Simulation summary

TiNi2Al3 (space group P-3m1) was studied in DFT-HSE06, where its calculated bandgap equals 0.00 eV.

Within GW (G0W0@r2SCAN), KSeO₂F (space group No. 11) is found to have a calculated bandgap of 7.11 eV.

Within DFT-PBEsol, monoclinic Cu₂SiS₃ (space group No. 9) is found to have a calculated bandgap of 1.19 eV. Experiment gives it a band gap of 2.56 eV (powder).

zirconium niobium selenide (ZrNbSe₄) (space group No. 119) (-0.5% strain applied along the [001] axis) was studied in TASK, where its calculated bandgap equals 0.00 eV.

intermetallic Ca₄AuCu (space group No. 97) was studied in DFT-HSE06, where its calculated bandgap equals 0.00 eV.

Within DFT-HSE06, lead zinc tin antimonide (PbZnSn₂Sb₄) (space group No. 82) (P = 4.5 GPa) is found to have a calculated bandgap of 0.00 eV.

Within HSE06+D3, TaS2H (space group R3m) is found to have a calculated bandgap of 2.83 eV.

Al₅C₃N (space group No. 186) (-1% equibiaxial strain in (0001)) was studied in DFT-HSE06, where its calculated bandgap equals 1.71 eV. In experiments on unstrained Al5C3N (alloy, P63/mmc), the band gap is 2.2 eV.